compound  symmetry  case  functional  remark  highest phonon wavenumber at q = 0 (without LO–TO splitting) [cm^-1]  measured
Fe2Al3Ga  No. 5  +1% biaxial strain in the (001) plane, other dimensions held  PBEsol  without LO-TO splitting  475  -
TiPt6Pd  No. 123  at 5 GPa  r²SCAN  without LO-TO splitting  207  -
Mo2WAl9  Fmmm  -  PET-OMAD-S (machine-learned potential)  without LO-TO splitting  401  -
zinc-blende BeSe  -  -  CAM-B3LYP  without LO-TO splitting  509  BeSe (F-43m): highest zone-centre phonon 501 cm⁻¹ (film, Raman scattering)
ScCoFeGe2  No. 119  -2.25% biaxial strain in the (001) plane, other dimensions held  PBEsol  without LO-TO splitting  366  -
Zr8Si3Ge  No. 89  -  r²SCAN  without LO-TO splitting  333  -
TaCu5  No. 65  -  r²SCAN  without LO-TO splitting  224  -
HgPbS2  No. 115  at 1 GPa  HSE06  without LO-TO splitting  263  -